Compound	Symmetry	System	measured	Functional	Result
Al2NiRu2	I4mm, no. 107	-2.4% axial strain in the [001] direction	-	r²SCAN	a-axis lattice constant 2.983 Å; length of lattice vector c 14.29 Å; mass density 8.221 g/cm³; average nearest-neighbor distance 2.533 Å; shortest Ni nearest-neighbour distance 2.503 Å; distance from Ni to its farthest first-shell neighbor 2.983 Å
ilmenite-type O3SnZn	-	-1% axial strain in the [0001] direction	unstrained O3SnZn (ilmenite, R-3): a = 5.284, c = 14.091 Å (powder X-ray diffraction)	HSE	a-axis lattice constant 5.313 Å; length of lattice vector c 14.00 Å; mass density 6.759 g/cm³; average nearest-neighbor distance 2.034 Å; shortest O nearest-neighbour distance 2.034 Å; distance from O to its farthest first-shell neighbor 2.300 Å
Co3Ni2PtW2	Pmm2, no. 25	-	-	r²SCAN	a-axis lattice constant 3.503 Å; lattice constant b 5.271 Å; length of lattice vector c 5.251 Å; mass density 14.68 g/cm³; average nearest-neighbor distance 2.504 Å; shortest Co nearest-neighbour distance 2.473 Å
CuO	R3m, no. 160	+1.6% biaxial strain parallel to (0001)	unstrained CuO (tenorite, C2/c): density = 6.5 g/cm³ (mineral specific gravity)	r²SCAN	a-axis lattice constant 3.168 Å; length of lattice vector c 23.39 Å; mass density 5.845 g/cm³; average nearest-neighbor distance 1.930 Å; shortest O nearest-neighbour distance 1.928 Å; distance from O to its farthest first-shell neighbor 1.951 Å
Lu3InC	Pm-3m	-	-	r²SCAN	a-axis lattice constant 4.766 Å; mass density 9.995 g/cm³; average nearest-neighbor distance 2.581 Å; shortest Lu nearest-neighbour distance 2.383 Å; distance from Lu to its farthest first-shell neighbor 2.383 Å
wurtzite-stannite Cu2Se4SiZn	-	+1% biaxial strain parallel to (010)	Cu2Se4SiZn (Pmn21): a = 7.83, b = 6.737, c = 6.449 Å (295 K, X-ray powder diffraction, on the paper's own axes); unstrained Cu2Se4SiZn (wurtz-stannite, Pmn21): density = 5.242 g/cm³ (300 K, X-ray)	HSE	a-axis lattice constant 7.847 Å; lattice constant b 6.775 Å; length of lattice vector c 6.545 Å; mass density 5.120 g/cm³; average nearest-neighbor distance 2.349 Å; shortest Zn nearest-neighbour distance 2.452 Å
AsIn4NP2	Pm, no. 6	-3% biaxial strain parallel to (100)	-	r²SCAN	a-axis lattice constant 6.729 Å; lattice constant b 3.908 Å; length of lattice vector c 6.827 Å; mass density 5.644 g/cm³; average nearest-neighbor distance 2.347 Å; shortest As nearest-neighbour distance 2.575 Å
CoGeIrSc	F-43m, no. 216	at 5 GPa	-	r²SCAN	a-axis lattice constant 6.080 Å; mass density 10.89 g/cm³; average nearest-neighbor distance 2.633 Å; shortest Ge nearest-neighbour distance 2.633 Å; distance from Ge to its farthest first-shell neighbor 2.633 Å; ΔV/V -2.655 %